Computed values

Calculations on the (001) surface of Zr4Ge3Si5 (I-4m2) with r2SCAN yield a surface energy of 1.26 J/m2.
With r2SCAN+rVV10, we obtain for RbF (P6_3/mmc) a shear elastic modulus of 14 GPa and an E-modulus of 36 GPa. Experimentally, RbF (Fm-3m) has a shear modulus of 12.7 GPa (single crystal, Voigt-Reuss-Hill average of single-crystal constants). Experimentally, RbF (NaCl structure, Fm-3m) has a Young's modulus of 33.35 GPa (polycrystal, 298 K, Voigt-Reuss-Hill average of single-crystal constants, from single-crystal elastic constants).
With HSE06, we obtain for Sr2CuGa2As3 (P-6m2) a calculated VBM–CBM gap of 0.28 eV.
With r2SCAN, we obtain for GaSbTe (Pnma) a total magnetic moment per atom of 0.00 μ_B/atom.
Calculations on ZnReSbO7 (P-3) with HSE06 yield a calculated VBM–CBM gap of 4.34 eV.
Calculations on CsZn4(BO3)3 (P2/c) with r2SCAN yield a shear elastic modulus of 27 GPa and an E-modulus of 72 GPa.
Calculations on the (11-20) surface of Mn2Ni3In (P-3m1) with r2SCAN yield a surface energy of 1.60 J/m2.
With r2SCAN, we obtain for Nd2Ni2In (Immm) a shear elastic modulus of 27 GPa and an E-modulus of 72 GPa.
With r2SCAN+U, we obtain for TiV2MoO10 (P2_1) an average volume per atom of 15.3 Å³/atom.
Calculations on RbNbO3 (Pm-3m) with r2SCAN+rVV10 yield a total magnetic moment per atom of 0.00 μ_B/atom.
Calculations on the (130) surface of BaZr4N6 (Cmcm) with r2SCAN yield a surface energy of 1.09 J/m2.
With r2SCAN, we obtain for PdAu6Tl (I4/mmm) a bulk modulus B0 of 133 GPa.
With r2SCAN, we obtain for Eu3Al2Si3O12 (Ia-3d) a shear elastic modulus of 90 GPa and an E-modulus of 228 GPa.
Calculations on a ZrWMo(101) slab (Imma) with r2SCAN yield a surface energy of 3.14 J/m2.
Calculations on Bi2Se3 (P-3c1) with HSE06 yield a calculated VBM–CBM gap of 0.91 eV. In the lab, Bi2Se3 (tetradymite, R-3m) shows a band gap of 0.27 eV (298 K).
Calculations on a BiHf5Si5BO24(100) slab (Imm2) with r2SCAN+rVV10 yield an E_vac − E_VBM of 7.53 eV.
Calculations on the (041) surface of Cs2PtGe2 (Cmcm) with r2SCAN+rVV10 (remark: perhaps lowered by a distortion) yield a surface energy of 0.30 J/m2.
Calculations on Mg2Fe3RhO8 (R-3m) with r2SCAN+U yield an OER overpotential of 0.63 V, a ΔG(OH* → O*) of 1.21 eV and a ΔG_OH* of 0.36 eV.
With r2SCAN, we obtain for a SmNi4Si(221) slab (Cmmm) (nonmagnetic calculation) a surface energy of 1.97 J/m2.
With r2SCAN, we obtain for K2Mo3Te4 (Pm-3m) a total magnetic moment per atom of 0.00 μ_B/atom.
Calculations on BiCuO3 (R3c) with r2SCAN+U yield a max. atomic moment of 0.81 μB, a saturation magnetisation μ_0M_s of 0.00 T and an E(lowest non-FM order) − E(FM) of -149 meV per magnetic atom.
Calculations on a Zn2Ti3Ta2O13(01-2) slab (P-1) with r2SCAN (remark: perhaps lowered by a distortion) yield a surface energy of 1.06 J/m2.
With r2SCAN, we obtain for LuZrCo2Si2 (P2_1/m) a max. atomic moment of 1.07 μB, a saturation magnetisation μ_0M_s of 0.00 T and a magnitude of the spin polarization at the Fermi level of 2 %.
Calculations on Be2PN3 (Cmc2_1) with r2SCAN+rVV10 yield an E_f of -1.23 eV per atom.
Calculations on the (10-17) surface of BaIn3Ta4O12 (R-3m) with r2SCAN yield a surface energy of 0.90 J/m2.
With r2SCAN, we obtain for LiMg2BeGa3Te8 (P-4) an average volume per atom of 30.6 Å³/atom.
Calculations on SbAs3O6 (P2_1) with r2SCAN+rVV10 yield an E_f of -1.34 eV per atom.
Calculations on InSbO3 (Pnma) with G0W0 with spin-orbit coupling yield a calculated VBM–CBM gap of 3.73 eV.
Calculations on LuRuAl (Pnma) with r2SCAN yield a total magnetic moment per atom of 0.00 μ_B/atom.
Calculations on As2S9 (R32) with r2SCAN+rVV10 yield a closest approach in energy of the next band to the lowest conduction band in the vicinity of the CBM of 0.86 eV, an electron effective mass in the lightest direction of 0.46 m_e, an electron effective mass in the heaviest direction of 0.62 m_e, an energy separation between the CBM and the opposite-spin conduction band edge of 0.00 eV, an energy separation to the next conduction band at the CBM of 1.00 eV and a minimum splitting between the top two valence bands near the VBM of 0.00 eV.
With r2SCAN, we obtain for a Ta2Si(310) slab (I4/mcm) an E_vac − EF of 4.25 eV.
With r2SCAN, we obtain for the (211) surface of Pt3Cd (Pm-3m) an E_vac − EF of 4.96 eV.